Simulation summary

## SrSn<sub>3</sub>Se<sub>4</sub> (Cmmm)
r2SCAN+rVV10 results
calculated E<sub>g</sub>^SOC: 0.09 eV

## Tl<sub>2</sub>AgCuCl<sub>6</sub> (I4/mmm)
DFT-HSE06 results
calculated E<sub>g</sub>^SOC: 0.00 eV

## Nb<sub>6</sub>AlSn (Pm-3)
DFT-r2SCAN results
calculated E<sub>g</sub>^SOC: 0.00 eV

## HfVPd6 (P4/mmm)
DFT-r2SCAN results
calculated E<sub>g</sub>^SOC: 0.00 eV

## NiIr<sub>3</sub> (C2/m)
DFT-r2SCAN results
calculated E<sub>g</sub>^SOC: 0.00 eV

## WMoTeSe<sub>2</sub>S (P3m1)
DFT-HSE06 results
calculated E<sub>g</sub>^SOC: 0.00 eV

## Hf<sub>2</sub>TiIn (P4/mmm)
DFT-r2SCAN results
calculated E<sub>g</sub>^SOC: 0.00 eV

## tantalum tetratelluride (TaTe<sub>4</sub>) (P4/mcc)
DFT-HSE06 results
calculated E<sub>g</sub>^SOC: 0.00 eV
experiment: band gap = 0 eV (metallic, no gap)

## Hf<sub>4</sub>Zr<sub>5</sub> (I4/mmm)
DFT-r2SCAN results
calculated E<sub>g</sub>^SOC: 0.00 eV

## Sc<sub>2</sub>CoIr<sub>5</sub>B<sub>2</sub> (P4/mbm)
DFT-r2SCAN results
calculated E<sub>g</sub>^SOC: 0.00 eV

## La<sub>2</sub>Pt<sub>4</sub>GaAs<sub>3</sub> (P-4m2)
DFT-HSE06 results
calculated E<sub>g</sub>^SOC: 0.00 eV

## potassium auride (KAu) (Pm-3m)
DFT-HSE06 results
calculated E<sub>g</sub>^SOC: 0.00 eV

## rhodium monotelluride (RhTe) (P2<sub>1</sub>/c)
DFT-HSE06 results
calculated E<sub>g</sub>^SOC: 0.00 eV

## Mg2Pt3Zn2 (C2/m)
DFT-r2SCAN results
calculated E<sub>g</sub>^SOC: 0.00 eV

## CsPuCl14 (C2)
r2SCAN+rVV10 results
calculated E<sub>g</sub>^SOC: 0.00 eV

## Mg2HfCo9 (R-3m)
DFT-r2SCAN results
calculated E<sub>g</sub>^SOC: 0.00 eV

## HgMnTe<sub>2</sub> (R3m)
r2SCAN+rVV10 results
calculated E<sub>g</sub>^SOC: 0.00 eV

## ScPt<sub>3</sub>Ga<sub>3</sub> (R-3)
DFT-r2SCAN results
calculated E<sub>g</sub>^SOC: 0.00 eV

## Hf<sub>4</sub>GaSi<sub>3</sub> (Pmm2)
DFT-r2SCAN results
calculated E<sub>g</sub>^SOC: 0.00 eV

## Pb<sub>2</sub>SbBr (R-3m)
r2SCAN+rVV10 results
calculated E<sub>g</sub>^SOC: 0.00 eV

## Rb<sub>4</sub>BiPa<sub>3</sub>O<sub>12</sub> (Im-3m)
DFT-HSE06 results
calculated E<sub>g</sub>^SOC: 2.46 eV

## Au2GaBi (Pmmn)
DFT-r2SCAN results
calculated E<sub>g</sub>^SOC: 0.00 eV

## Sr<sub>2</sub>Pt<sub>3</sub>AgAs<sub>4</sub> (P-4m2)
DFT-r2SCAN results
calculated E<sub>g</sub>^SOC: 0.00 eV

## Y<sub>2</sub>TaCo<sub>2</sub> (Immm)
DFT-r2SCAN results
calculated E<sub>g</sub>^SOC: 0.00 eV

## Sr2MnPd3Sb4 (P-4m2)
DFT-r2SCAN results
calculated E<sub>g</sub>^SOC: 0.00 eV

## LiHgN (F-43m)
DFT-HSE06 results
calculated E<sub>g</sub>^SOC: 0.13 eV

## Rh2ZrSb (P63/mmc)
DFT-r2SCAN results
calculated E<sub>g</sub>^SOC: 0.00 eV

## Au2InSnBi (C2/m)
DFT-HSE06 results
calculated E<sub>g</sub>^SOC: 0.00 eV

## KBeCrTe<sub>3</sub> (Cmcm)
r2SCAN+rVV10 results
calculated E<sub>g</sub>^SOC: 0.00 eV

## Mg4Sn2Bi (P21/m)
DFT-r2SCAN results
calculated E<sub>g</sub>^SOC: 0.00 eV

## CuHf<sub>4</sub>N<sub>3</sub> (R-3m)
DFT-HSE06 results
calculated E<sub>g</sub>^SOC: 0.00 eV

## HfPt<sub>8</sub>Cu<sub>2</sub> (C2/m)
DFT-r2SCAN results
calculated E<sub>g</sub>^SOC: 0.00 eV